formula	symmetry	case	functional	remark	result	lab value
CsCl-type PbS	-	-	PET-MAD-S 1.6 (machine-learned potential)	-	volume 24.0 Å³/atom	PbS (Fm-3m): volume 25.91 Å³/atom (150 K, diffraction)
orthorhombic LuCuO<sub>3</sub>	Pbcm, orthorhombic	+1.5% shear strain between [010] and [001]	hybrid DFT (HSE06)	-	calculated smallest direct gap 2.614 eV; median energy of the optical transitions 4.868 eV	-
trigonal WNb<sub>2</sub>S<sub>3</sub>Se<sub>3</sub>	P3m1, trigonal	-	r²SCAN+D3(BJ)	-	density 6.468 g/cm³; mean distance to the nearest neighbour 2.495 Å; lattice constant a 3.381 Å; lattice constant c 18.22 Å; mean distance from the W site to its 6 nearest neighbours 2.492 Å	-
Au8Zn2Sn	C2/m	-	MACE-MPA-0 (machine-learned potential)	-	lowest optical phonon at the zone centre (negative if imaginary) 30.20 cm⁻¹	-
ScSbSe<sub>3</sub>	-	2D sheet, -0.8% biaxial strain in its plane	DFT (PBEsol)	-	mean electron effective mass 0.19 m_e	-
tetragonal Ti<sub>2</sub>RuGe<sub>2</sub>	P4/mbm, tetragonal	-	BEEF-vdW	-	density of states within about 0.2 eV of the Fermi level 0.696 states/eV per atom	-
orthorhombic ZrSe<sub>3</sub>	Cmcm, orthorhombic	-2% biaxial strain in the (010) plane	HSE06+D3(BJ)	-	calculated band gap 0.70 eV	unstrained ZrSe3 (P21/m): band gap 1.1 eV (single crystal, 295 K, optical absorption)
thiourea (CH<sub>4</sub>N<sub>2</sub>S)	Pnma, orthorhombic	+1.2% uniaxial strain along [001]	DFT-LDA	-	calculated band gap 3.26 eV	-
orthorhombic AuZn<sub>2</sub>	Immm, orthorhombic	-	PET-OMat-S (machine-learned potential)	doubtful	formation energy -0.19 eV/atom	-
rhombohedral Cd<sub>4</sub>SnSe<sub>5</sub>	R-3m, rhombohedral	-	PET-OMat-S (machine-learned potential)	-	lowest optical phonon at the zone centre (negative if imaginary) -26.77 cm⁻¹	-
CaIn5O8	F-43m	-	DFT (PBEsol)	-	density of states within about 0.4 eV of the Fermi level 0.086 states/eV per atom	-
rhombohedral Ag<sub>2</sub>MnTeO<sub>6</sub>	R3, rhombohedral	-	PBEsol+DMFT	-	largest lasting moment of a d shell in the paramagnet 2.974 μB; largest instantaneous moment of a d shell 3.162 μB	-